Simulation summary

Calculations on the (11-20) CdHgZnTe₃ surface (space group P3m1) (film thickness 9.0 Å) with HSE06@PBE yield a computed band gap of 1.85 eV.
With PBEsol+SOC, we obtain for CsErS₂ (space group R-3m) a computed band gap of 0.00 eV.
With HISS, we obtain for the (100) Y₃Pd₂ surface (space group P4/mbm) (film thickness 15.4 Å) a computed band gap of 0.00 eV.
With PBEsol+DMFT, we obtain for the (100) Mn₂CoNi surface (space group I-4m2) (film thickness 3.5 Å) a computed band gap of 0.00 eV.
With PBEsol, we obtain for Hf2ZrRu9C3 (space group P-3m1) a computed band gap of 0.00 eV.
With HSE06, we obtain for the (11-20) CoPtNiAl surface (space group R3m) (film thickness 5.4 Å) a computed band gap of 0.00 eV.
With DSH, we obtain for ZnCN₂ (zinc cyanamide) (space group R-3m) a computed band gap of 4.53 eV. In experiments on ZnCN2 (I-42d), the band gap is 4.32 eV (indirect gap).
With HSE06, we obtain for CuIn₂AsTe₂ (space group F222) a computed band gap of 0.59 eV.
With revTPSS, we obtain for Zn₂SeO₃ (space group Pn-3m) a computed band gap of 0.00 eV.
Calculations on the (0001) surface of YBiO3 (space group R-3) (14.8 Å film) with HSE06 yield a computed band gap of 3.78 eV. As measured, YBiO3 (defective fluorite-type cubic, Fm-3m) has a smallest direct gap of 3.6 eV (film, spectroscopic ellipsometry and optical transmission).
With HSE06, we obtain for the (11-20) RuCoNi₂ surface (space group R-3m) (film thickness 5.1 Å) a computed band gap of 0.00 eV.
With AM05, we obtain for Rh₅Co (space group P-3m1) a computed band gap of 0.00 eV.
With WC, we obtain for PbSnSSe (space group R-3m) a computed band gap of 0.00 eV.
Calculations on the (110) surface of Mg5Rh4Pd (space group P4/mmm) (8.8 Å film) with HSE06 yield a computed band gap of 0.00 eV.
With HSE03, we obtain for Sc₃AlN₄ (space group Pmmn) a computed band gap of 1.14 eV.
With HSE06, we obtain for the (010) Ta₃W₂Mo₃ surface (space group Immm) (film thickness 9.0 Å) a computed band gap of 0.00 eV.
With PBEsol, we obtain for Au₆In₂Sn (space group C2/m) a computed band gap of 0.00 eV.
With PBEsol, we obtain for the (100) Ba₂PdPH surface (space group P2₁/m) (film thickness 13.0 Å) a computed band gap of 0.28 eV.
Calculations on the (100) surface of Ca2CdSb2 (space group Cmc21) (9.2 Å film) with LDA yield a computed band gap of 0.64 eV.
With HSE06, we obtain for RbScS₂ (space group R-3m) a computed band gap of 2.81 eV.
With HISS, we obtain for the (110) Ge₃Si surface (space group I-42d) (slab thickness 7.9 Å, H-passivated) a computed band gap of 2.10 eV.
With B3PW91, we obtain for Pb₂CdO₂Cl₂ (space group C2/m) a computed band gap of 3.74 eV.
Calculations on the (11-20) BeZn₃Se₄ surface (space group R3m) (film thickness 7.8 Å) with r2SCAN+rVV10 yield a computed band gap of 2.75 eV.
Calculations on the (110) Mn₃Fe₃Ni₄ surface (space group P4/mmm) (film thickness 6.9 Å) with HSE06 yield a computed band gap of 0.00 eV.
Calculations on Ca2V2O7 (space group C2/m) with HSE06 yield a computed band gap of 4.91 eV. Measurements on Ca2V2O7 (P-1) find a band gap of 2.67 eV (powder, UV-visible absorption edge).
With HSE06, we obtain for the (11-20) surface of YSeF (space group P63/mmc) (7.9 Å film) a computed band gap of 3.06 eV.
With HSE06+D3, we obtain for a nanosheet of In₂SeS (space group Pmn2₁) (1 layer thick) a computed band gap of 2.51 eV.
With HSE12s, we obtain for a nanosheet of Sn₂PtS₆ (space group C2/m) (number of layers: 2) a computed band gap of 2.42 eV.
With PBEsol, we obtain for the (010) Ba₂InPbP surface (space group P2₁/m) (film thickness 4.7 Å) a computed band gap of 0.31 eV.
Calculations on the (001) RbFeS₂ surface (space group C2/c) (film thickness 9.5 Å) with r²SCAN yield a computed band gap of 0.19 eV.
With HSE06, we obtain for Ag₂Cu₇ (space group C2/m) a computed band gap of 0.00 eV.
With mBJ, we obtain for Pb₂Mg₂As₂O₈ClF (space group C2) a computed band gap of 4.65 eV.